DFT results

Within DFT (LDA), Fe3Al in Fm-3m (-0.75% uniaxial strain along [110]) is found to have a mean atomic volume of 11 Å3/atom.
Within PET-OMAD-S+D3(BJ) (machine-learned potential), InS (indium sulfide) in P63/mmc, #194 (at p = 2 GPa) is found to have a mean atomic volume of 24 Å3/atom. In the lab, InS (Pnnm) at ambient pressure shows a volume of 23.29 Å³/atom (diffraction).
Within DFT (LDA), ordered Mg0.5Zn0.5O in Pm, #6 is found to have a mean atomic volume of 12 Å3/atom.
Within rev-vdW-DF2, VMo2PtS8 (vanadium molybdenum platinum sulfide) in P2/m, #10 is found to have a mean atomic volume of 18 Å3/atom.
chalcopyrite Sb2SnZn (under uniaxial strain of +0.8% in the [110] direction) was studied in DFT-PBEsol, where its mean atomic volume equals 31 Å3/atom.
LaCoGe6 (lanthanum cobalt germanide) in P4/mmm, #123 was studied in PET-OMat-S (machine-learned potential), where its mean atomic volume equals 20 Å3/atom.
Within MEAM (force field), MnFeCoNi in I-4m2 (at 12 GPa) is found to have a mean atomic volume of 11 Å3/atom.
PbSnCdSe3 (lead tin cadmium selenide) in P21/m, #11 was studied in SevenNet-0 (machine-learned potential), where its mean atomic volume equals 31 Å3/atom.
BiO2 in P42/mnm (started as rutile) was studied in MS-B86bl, where its mean atomic volume equals 16 Å3/atom. When BiO2 (P21/m) is measured, the volume is 23.80 Å³/atom (298 K, diffraction).
ordered Hf1.5Ti0.5Cu3 in Amm2, #38 was studied in PET-OMat-S (machine-learned potential), where its mean atomic volume equals 15 Å3/atom.
Within DFT-PBEsol, ordered Sn0.25Ge0.75O in R-3m, #166 is found to have a mean atomic volume of 15 Å3/atom.
Au2AgCu2Zn2 intermetallic in C2/m, #12 was studied in DFT-PBEsol, where its mean atomic volume equals 14 Å3/atom.
Al3CuLiNiY3 in P-62c, #190 was studied in DFT-PBEsol, where its mean atomic volume equals 19 Å3/atom.
Within DFT-PBEsol, Nb5WCo4 intermetallic in P4/mmm, #123 is found to have a mean atomic volume of 14 Å3/atom.
AsGaInSb in P4/mmm, #123 (at p = 1.5 GPa) was studied in optB88-vdW, where its mean atomic volume equals 25 Å3/atom.
CoFe intermetallic in P-3m1, #164 was studied in PET-OMat-S (machine-learned potential), where its mean atomic volume equals 11 Å3/atom. As measured, CoFe (Pm-3m) has a volume of 11.66 Å³/atom (diffraction).
Sc4Mn2Fe2Si3Ge in Pm (+3% biaxial strain in the (010) plane) was studied in MACE-MPA-0 (machine-learned potential) (remark: doubtful: it relaxed to a cell whose proportions differ from the given one's by over 8%), where its mean atomic volume equals 16 Å3/atom.
Within DFT-PBEsol, AsB3N2 in P3m1, #156 is found to have a mean atomic volume of 8 Å3/atom.
CdHgMgTe4Zn in Pmm2, #25 (under uniaxial strain of +2% in the [010] direction) was studied in DFT-PBEsol, where its mean atomic volume equals 32 Å3/atom.
Within DFT (r2SCAN), ordered Hg0.75Zn0.25Se in Amm2, #38 (biaxially strained by +0.5% in the (100) plane) is found to have a mean atomic volume of 28 Å3/atom.
Within DFT (r2SCAN), AlGaNSb in Cm, #8 (Cm ordered phase, 58% dissimilar pairs) is found to have a mean atomic volume of 18 Å3/atom.
CsNaMgPb intermetallic in Ama2, #40 (under uniaxial strain of +0.75% in the [001] direction) was studied in DFT (r2SCAN), where its mean atomic volume equals 42 Å3/atom.
Within DFT (LDA), MnNi2Ga intermetallic in P4/mmm, #123 is found to have a mean atomic volume of 11 Å3/atom.
IrNiSi4 (iridium nickel silicide) in R-3m, #166 was studied in DFT (r2SCAN), where its mean atomic volume equals 14 Å3/atom.
Within DFT-PBEsol, Hf2IrGa3 intermetallic in R-3m, #166 is found to have a mean atomic volume of 16 Å3/atom.
Within DFT-PBEsol, Ti3MoC4 (titanium molybdenum carbide) in R-3m, #166 is found to have a mean atomic volume of 10 Å3/atom.
Within HSE06+D3, C7H4Br2O in P21/m, #11 (biaxially strained by +1.5% in the (010) plane) is found to have a mean atomic volume of 14 Å3/atom. Experimentally, unstrained C7H4Br2O (P21/m) has a volume of 12.96 Å³/atom (123 K, diffraction).
C4FeO4 in Ibam, #72 (under uniaxial strain of +1% in the [100] direction) was studied in r2SCAN+rVV10, where its mean atomic volume equals 14 Å3/atom.
Within PET-OMAD-S+D3(BJ) (machine-learned potential), ordered GaTe0.5Se0.5 in P-3m1, #164 (at p = 4 GPa) is found to have a mean atomic volume of 23 Å3/atom.
Within PET-OMat-S (machine-learned potential), InFeIr2 intermetallic in Fm-3m, #225 is found to have a mean atomic volume of 16 Å3/atom.
ClI2Na3 in Imm2, #44 was studied in DFT-PBEsol, where its mean atomic volume equals 38 Å3/atom.
Ag2ZnSnSTe3 in Cm (+1% biaxial strain in the (001) plane) was studied in DFT (r2SCAN), where its mean atomic volume equals 30 Å3/atom.